First-principles data

- NbS4Sn [P2/m, no. 10]: r²SCAN+D3(BJ) average distance from the Sn site to its 6 nearest neighbors 2.586 Å
- Nb3Si [I-4, no. 82]: GGA-PBEsol density of states within about 0.4 eV of the Fermi energy 0.803 states/eV per atom
- rutile vanadium dioxide [P42/mnm, no. 136], +3% [001]/[100] shear strain: r²SCAN net magnetization 0.3 μB/atom
- CsH3Cd2S2O10 [C2/m]: SevenNet-0 (machine-learned potential) (remark: doubtful: it relaxed to a cell whose proportions differ from the given one's by over 8%) K_0 16 GPa
- FeB4 (iron tetraboride) [Pnnm, no. 58], +3% isotropic strain within the (001) plane: GGA-PBEsol mean atomic volume 7 Å³/atom [experiment: unstrained FeB4 (Pnnm): volume 7.28 Å³/atom (diffraction)]
- ordered Rb0.25Li0.75TaO3 [Im-3, no. 204]: SevenNet-l3i5 (machine-learned potential) frequency of the lowest Γ-point optical mode (negative values denote imaginary frequencies) 25.32 cm^-1
- Rh3Co4Ni [Pm], +2.25% shear strain between [100] and [010]: GGA-PBEsol mean distance to the closest neighbouring atom 2.453 Å, smallest first-neighbour distance of rhodium 2.485 Å, maximum first-shell Rh–neighbour separation r_max 2.643 Å
- L10 AuCu [P4/mmm, no. 123], uniaxially strained by +0.8% along [110]: HSEsol (remark: doubtful) mean Fermi speed 10.99 10⁵ m/s
- Mo13Nb3 [Amm2, no. 38]: GGA-PBEsol mean atomic volume 16 Å³/atom
- CoCuAs [P4/nmm]: GGA-PBEsol (remark: without LO-TO splitting) highest phonon wavenumber at q = 0 (without LO–TO splitting) 291 cm^-1
- willemite-II Si3N4 [I-43d], +1.5% biaxial strain in the (001) plane: DFT-LDA (remark: doubtful) directionally averaged hole effective mass (harmonic mean) 1.329 m_0
- Mo5Ti2 [C2/m, no. 12]: r²SCAN-L computed energy gap 0.0 eV
- Be2CdSe3 [Cc]: WC computed smallest direct gap 2.205 eV
- InAl3S4 [P63mc], +2% biaxial strain in the (0001) plane: r²SCAN+D3(BJ) mean atomic volume 23 Å³/atom
- CaPb2S3 [I4/mmm, no. 139]: MS2 computed smallest direct gap 1.196 eV
- NaRhS2 [P-3m1, no. 164]: r²SCAN Debye temperature Θ_D from the average sound velocity 387.4 K
- GaO3Ti [R3c, no. 161]: GGA-PBEsol mean atomic volume 10 Å³/atom
- ordered PtGe1.5Si0.5 [Aem2, no. 39], in the unit cell of Ni2Ge3Si: r²SCAN mean distance to the closest neighbouring atom 2.392 Å, average distance from the Pt site to its 9 nearest neighbors 2.493 Å
- AsGa5InP5 [P3m1, no. 156]: r²SCAN ρ_calc 4.463 g/cm^3, mean distance to the closest neighbouring atom 2.386 Å, a 3.923 Å, c-axis lattice parameter 19.35 Å, average distance from the P site to its 4 nearest neighbors 2.391 Å
- GeNi6Pt [P-6m2, no. 187], ferromagnetic order: GGA-PBEsol formation energy from the elements -0.2 eV atom⁻¹
- NaO3Ru [R-3c, no. 167]: r²SCAN (remark: not the ground state) ρ_calc 5.277 g/cm^3, mean distance to the closest neighbouring atom 2.003 Å, a 5.367 Å, c-axis lattice parameter 13.02 Å, average distance from the Na site to its 3 nearest neighbors 2.264 Å
- Ag9InSn2 [P-6m2, no. 187]: r²SCAN formation energy from the elements 0.1 eV atom⁻¹
- Au3InMn [P21/m, no. 11]: r²SCAN+rVV10 net magnetization 0.9 μB/atom
- C3FeS6Ta6 [C2/m, no. 12]: HSE computed energy gap 0.0 eV
- Fe3O14SbSi2Sr3 [P321, no. 150], magnetic ordering: UUD: GGA-PBEsol net magnetization 0.2 μB/atom
- Cr2MnSe6Ti [R3, no. 146]: r²SCAN (remark: doubtful: the gap is so narrow that the bands may be inverted) directionally averaged hole effective mass (harmonic mean) 0.332 m_0
- ordered Al0.5In0.5B4P3Sb2 [Pm, no. 6]: HSE smallest first-neighbour distance of antimony 2.197 Å, maximum first-shell Sb–neighbour separation r_max 2.254 Å
- C4H4O2 [P-1, no. 2], at a pressure of 4 GPa: HSE06+D3 computed smallest direct gap 5.162 eV
- Nb3TiC2Ge2 [P3m1]: GGA-PBEsol computed energy gap 0.0 eV
- MoNb [Imm2, no. 44]: PBEsol+SOC density of states within about 0.2 eV of the Fermi energy 0.630 states/eV per atom
- Sc2Si3 [Immm, no. 71]: PET-MAD-S 1.6 (machine-learned potential) formation energy from the elements -0.7 eV atom⁻¹
- CLu4Se3 [Cmmm, no. 65]: SevenNet-0 (machine-learned potential) formation energy from the elements -1.5 eV atom⁻¹